Ti2Ni3Cu in P-3m1 was studied in r²SCAN+rVV10, where its ΔE_f equals -0.33 eV per atom.
Within PBEsol, Cu3TaNbO8 in P1 (remark: not the ground state) is found to have a ΔE_f of -1.71 eV per atom.
LiCdI3 in C2/m was studied in r²SCAN-L (remark: doubtful: it includes the strain energy of another functional's geometry), where its ΔE_f equals -1.06 eV per atom.
Within r2SCAN, La2Ni3Pd4 in Fmmm is found to have a ΔE_f of -0.50 eV per atom.
Cd3Zn2S2Te3 in R3m was studied in PET-MAD-S 1.6+D3(BJ) (machine-learned potential), where its ΔE_f equals -0.62 eV per atom.
Sr2PdGa10 in I4/mmm was studied in PBEsol, where its ΔE_f equals -0.47 eV per atom.
Within r²SCAN+D3(BJ), a nanosheet of ordered In0.875Ga0.125Se in Cm (1 layer) is found to have a ΔE_f of -0.60 eV per atom.
Within WC, ordered Ta0.25Nb0.75W in I4mm (remark: doubtful: it includes the strain energy of another functional's geometry) is found to have a ΔE_f of -0.06 eV per atom.
Fe3Co2Ni in P4mm was studied in PBEsol, where its ΔE_f equals 0.05 eV per atom.
Within LDA, ScTi2Ga4 in I4/mmm (remark: doubtful: it includes the strain energy of another functional's geometry) is found to have a ΔE_f of -0.59 eV per atom.
NaIBr2 in P63/mmc was studied in r²SCAN+D3(BJ), where its ΔE_f equals -1.14 eV per atom.
Within r2SCAN, ZrIr in Cmcm is found to have a ΔE_f of -0.98 eV per atom.
NiCu2Al in P4/mmm was studied in AM05 (remark: doubtful: it includes the strain energy of another functional's geometry), where its ΔE_f equals -0.30 eV per atom.
Within SevenNet-0 (machine-learned potential), β-K2SO4-type Ba2SiO4 is found to have a ΔE_f of -3.02 eV per atom. Measurements on it find a formation enthalpy of -2297 kJ/mol, or -3.401 eV/atom (298 K, calorimetry).
Ni2Pt2Al3Si5 in Fmm2 was studied in OFR2 (remark: doubtful: it includes the strain energy of another functional's geometry), where its ΔE_f equals -0.59 eV per atom.
Within PBEsol, NiGe in P4/nmm is found to have a ΔE_f of -0.27 eV per atom.